First-principles data

indium gallium aluminum phosphide (In3GaAlP5) [Cm], at 6 GPa / vdW-DF3-opt2 / theoretical bandgap energy: 1.3 eV
MgIn2SnAs4 [I-42m], at 1 GPa / r2SCAN (remark: without LO-TO splitting) / highest phonon wavenumber at q = 0 (without LO–TO splitting): 299 cm⁻¹
HfNb3Ru2N6 [P3m1] / HSE06 / D(E) averaged from about 0.4 eV below to about 0.4 eV above E_F: 0.351 states/eV per atom
ordered In0.75Ga0.25N [Cm] / PBEsol / aggregate compressional wave velocity V_P: 5.785 km/s / transverse acoustic velocity v_T in polycrystalline form: 3.029 km/s / Debye characteristic temperature from elastic data: 414.6 K
intermetallic Ca2ZnNi2 [Immm] / HSEsol / mean atomic volume: 19 A^3/atom
platinum aluminum oxide (PtAlO4) [Cmmm] / SevenNet-l3i5 (machine-learned potential) / mean atomic volume: 10 A^3/atom
GaScInN3 [P2/m] / PBEsol / bulk elastic modulus: 158 GPa
SiC (silicon carbide) [P42/mnm], +1.6% biaxial strain in the (001) plane, other dimensions held / EDIP (force field) / E(ε) − E(0): 8.814 meV per atom / direction-averaged in-plane stress σ_ip (positive for tension): 7.690 GPa
MgPb4Te2S2Se [C2/m] / PET-OMAD-S (machine-learned potential) / mean atomic volume: 28 A^3/atom
Sc3BiSeTe5 [Cm] / LDA (remark: doubtful) / average electron effective mass: 0.64 m0
TlSbTeO6 [P312], +2% biaxial strain in the (0001) plane / PBEsol (remark: without LO-TO splitting) / highest phonon wavenumber at q = 0 (without LO–TO splitting): 627 cm⁻¹
intermetallic LiMgLaPd2 [I-4m2], -0.8% uniaxial strain along [100] / OFR2 / mean atomic volume: 20 A^3/atom
Mg2Rh2P [P4/mbm] / PBEsol / mean atomic volume: 16 A^3/atom
TlPN2 [Fd-3m] / PBEsol / frequency of the lowest Γ-point optical mode (negative values denote imaginary frequencies): -216.1 cm⁻¹ / double refraction (n_e − n_o): 0.000
Mg2C3 (magnesium sesquicarbide) [C2/m], +2.4% uniaxial strain along [001] / HSE06 (remark: without LO-TO splitting) / highest phonon wavenumber at q = 0 (without LO–TO splitting): 1743 cm⁻¹
BiNbO4 (bismuth niobate) [Cmc21], +2% biaxial strain in the (001) plane, other dimensions held / PBEsol / theoretical direct gap E_g,dir: 2.749 eV [measured: unstrained BiNbO4 (P-1): band gap = 3.36 eV (powder, diffuse reflectance)]